At the DFT-r2SCAN level, RbZnAuS2 in Cmme shows a volume per atom of 25.2 Å³/atom. According to MACE-MPA-0 (machine-learned potential), Cd2PbS3 in Imm2 has a volume per atom of 29.2 Å³/atom. At the DFT (LDA) level, BeHgMg2S4 in R3m shows a volume per atom of 20.5 Å³/atom. At the DFT (LDA) level, GePb2Sn in P3m1 shows a volume per atom of 32.1 Å³/atom. At the DFT-PBEsol level, TaN in P-62m shows a volume per atom of 11.2 Å³/atom. In the lab, TaN (P-62m) shows a volume of 11.34 Å³/atom (diffraction). According to DFT-HSE06, AgAlZr in P-6m2 (-1.5% uniaxial strain along [0001]) has a volume per atom of 18.5 Å³/atom. According to DFT-PBEsol, As2CaCu4 in R-3m has a volume per atom of 15.5 Å³/atom. According to r²SCAN+rVV10, S5SeW2Zr in Cm (at 4.5 GPa) has a volume per atom of 18.6 Å³/atom. At the r²SCAN+rVV10 level, Al3As2Ga2P3 in R3m (+0.5% biaxial strain in the (0001) plane) shows a volume per atom of 21.4 Å³/atom. According to optB88-vdW, Bi2MgO6 in P42/mnm (+3% uniaxial strain along [001]) has a volume per atom of 13.6 Å³/atom. At the DFT-PBEsol level, Ta2W5 in R-3m shows a volume per atom of 16.1 Å³/atom. According to AM05, HfCu3S4 in P-43m has a volume per atom of 20.7 Å³/atom. At the r²SCAN+D3(BJ) level, N2O2S3 in C2/c shows a volume per atom of 16.9 Å³/atom. According to DFT-PBEsol, alpha-quartz germanium dioxide in P3121 (-1.6% uniaxial strain along [1-100]) has a volume per atom of 13.5 Å³/atom. Experiment gives unstrained GeO2 (P3221) a volume of 13.53 Å³/atom (diffraction). According to MS-B86bl, BaMg2Zn2 in I4/mmm has a volume per atom of 26.6 Å³/atom. According to DFT-PBEsol, alpha-SrSiO3 in C2/c has a volume per atom of 14.8 Å³/atom. When it is measured, the volume is 14.87 Å³/atom (293 K, diffraction).